With r2SCAN, we obtain for VRuIr2O8 (Immm) a spin polarization near the Fermi level of 16.28 %, a maximum zone-centre phonon frequency ω_max of the modelled cell of 721.7 1/cm and a highest spin moment of any atom of 0.984 Bohr magnetons.

Calculations on LuNaAs2O7 (C2) (lattice fixed to that of NaScAs2O7) with DD-RSH-CAM yield a theoretical E_gap of 8.3 eV.

Calculations on magnesium hexafluorogermanate (Fm-3m) with SOGGA yield a Hill-averaged shear modulus GH of 44.58 GPa, a Young's modulus (Voigt–Reuss–Hill average) of 113.9 GPa, an elastic tensor component C11 of 206.3 GPa, an elastic tensor component C12 of 24.74 GPa and an elastic tensor component C44 of 26.49 GPa.

Calculations on Mg5CaP4 (P-3m1) with vdW-DF3-opt2 yield an elastic tensor component C13 of 30.17 GPa, an elastic tensor component C33 of 102.1 GPa, an elastic tensor component C44 of 37.13 GPa, a Hill-averaged Poisson ratio of 0.259, an isotropic aggregate VP of 6.796 km s⁻¹ and a polycrystalline transverse sound velocity of 3.874 km s⁻¹.

Calculations on MoTiNbS6 (P3m1) with HSE06+D3(BJ) yield a density of states within about 0.2 eV of the Fermi energy of 0.256 states/eV per atom.

With HISS, we obtain for CuAsS (P-3m1) a minimum optical phonon frequency ω_min at the Γ point (imaginary modes negative) of 56.88 1/cm.

With PET-OMAD-S (machine-learned potential), we obtain for ZnRhSc2 (Fm-3m) a bulk modulus of 112 GPa.

In the lab, ThO2 (Fm-3m) shows a highest zone-centre phonon of 466 cm⁻¹ (by Raman spectroscopy, on a single crystal). Calculations on ThO2 (Fm-3m) (at 12 GPa) with r2SCAN (remark: without LO-TO splitting) yield an ω_max(Γ) of 487 1/cm.

Calculations on cubic cadmium peroxide with r2SCAN yield a minimum optical phonon frequency ω_min at the Γ point (imaginary modes negative) of 80.46 1/cm, a Tr(κL)/3 at 300 K of 10.02 W m-1 K-1 and an average lattice thermal conductivity of the isotopically pure crystal at 300 K of 10.21 W m-1 K-1.

Calculations on MnAlH6 (R-3) with LDA yield a density of states within about 0.2 eV of the Fermi energy of 0.469 states/eV per atom, a spin polarization near the Fermi level of -87.27 % and a highest spin moment of any atom of 1.581 Bohr magnetons.

With MACE-MPA-0 (machine-learned potential), we obtain for Bi4Ba3O9 (R32) a minimum optical phonon frequency ω_min at the Γ point (imaginary modes negative) of 40.76 1/cm.

With r2SCAN, we obtain for MgCaSrP2 (Cmc2_1) a theoretical direct band gap of 1.742 eV.

With HSE06, we obtain for Ga3AgBa (I4mm) ((001) plane strained biaxially by +2.4%) a minimum optical phonon frequency ω_min at the Γ point (imaginary modes negative) of 62.02 1/cm.

Calculations on WVGe2Si2 (C2/m) with HSE06 yield a density of states within about 0.2 eV of the Fermi energy of 0.276 states/eV per atom.

With r2SCAN, we obtain for ordered Cd0.5Hg0.5Se (Cm) ((001) plane strained biaxially by -0.75%) a minimum optical phonon frequency ω_min at the Γ point (imaginary modes negative) of 18.36 1/cm.

With rSCAN, we obtain for NbSrNO2 (P4mm) (remark: doubtful: it includes the strain energy of another functional's geometry) a ΔHf of -2.6 eV/atom.

Calculations on Ag2Au4YLa5 (I4mm) with MACE-MPA-0 (machine-learned potential) yield a minimum optical phonon frequency ω_min at the Γ point (imaginary modes negative) of 15.72 1/cm.

Calculations on Ga2Al4Ca3 (P-62m) with SCAN+rVV10 (remark: doubtful) yield a density of states within about 0.2 eV of the Fermi energy of 0.367 states/eV per atom.

Calculations on HfAu2Al (P63/mmc) with PBEsol yield a bulk modulus of 158 GPa.

Calculations on ordered InTe0.5S2.5 (P1) with r2SCAN yield a ⟨ε∞⟩ of 5.859 and a direction-averaged n(0) of 2.421.

With GAM, we obtain for TiMo2Ru (I4/mmm) a ΔHf of -0.2 eV/atom.

When BeS (F-43m) is measured, the band gap is 5.5 eV. With HSE06, we obtain for beryllium sulphide (P4_2/mnm) a theoretical E_gap of 4.3 eV.

With r2SCAN, we obtain for RhLaAsF (P4/nmm) a lattice parameter a of 4.034 angstrom, a cell length c of 8.739 angstrom, a calculated density of 7.841 g/cc and a mean nearest-neighbor separation of 2.535 angstrom.

Calculations on HfVCS (P-6m2) with r2SCAN+SOC yield a volume of 13 Å^3/atom.

Calculations on As4S3O (P1) (+1.5% biaxial strain in the (001) plane) with r2SCAN+D3(BJ) yield a minimum optical phonon frequency ω_min at the Γ point (imaginary modes negative) of 56.59 1/cm.

Calculations on Zn2Nb (P6/mmm) with PBEsol yield a minimum optical phonon frequency ω_min at the Γ point (imaginary modes negative) of 99.83 1/cm, a basal-plane resistivity due to electron-phonon scattering at 300 K of 61.23 uOhm cm, a phonon resistivity ρph parallel to c at T = 300 K of 16.78 uOhm cm, a λe-ph of 0.263 and a mean free path of electrons at 300 K of 8.156 nm.

With MACE-MPA-0 (machine-learned potential), we obtain for ordered Cd0.25Hg0.5Zn0.25Te0.5S0.5 (Amm2) a Hill-averaged shear modulus GH of 14.17 GPa, a Young's modulus (Voigt–Reuss–Hill average) of 38.05 GPa, a maximum zone-centre phonon frequency ω_max of the modelled cell of 226.4 1/cm, a ΔE_mix vs. Amm2 CdHg2ZnTe4 and Amm2 CdHg2ZnS4 of 38.42 meV atom⁻¹, a Hill-averaged Poisson ratio of 0.342 and an isotropic aggregate VP of 3.077 km s⁻¹.

Calculations on Pd9CdIn2 (P-3m1) with PBEsol (remark: without LO-TO splitting) yield an ω_max(Γ) of 206 1/cm.

With r2SCAN, we obtain for ordered Sn0.375Ge0.625 (P-4m2) (remark: without LO-TO splitting) an ω_max(Γ) of 258 1/cm.

Calculations on In3Sc6Cd2Mg (C2/m) with r2SCAN (remark: doubtful: the cell and its end members may not have kept one structure) yield a ΔE_mix vs. P4/mmm MgSc2In and P4/mmm CdSc2In of 0.509 meV atom⁻¹.

Calculations on WPtCu (P4/nmm) (+1% biaxial strain in the (110) plane) with PBEsol yield a density of states within about 0.2 eV of the Fermi energy of 0.451 states/eV per atom, a strain energy of 2.278 meV atom⁻¹ and an average in-plane stress (tensile positive) of 2.536 GPa.

Calculations on Ta3ZrSi2Ge2Te4 (Fmm2) with HSE06+D3(BJ) yield a theoretical E_gap of 0.0 eV.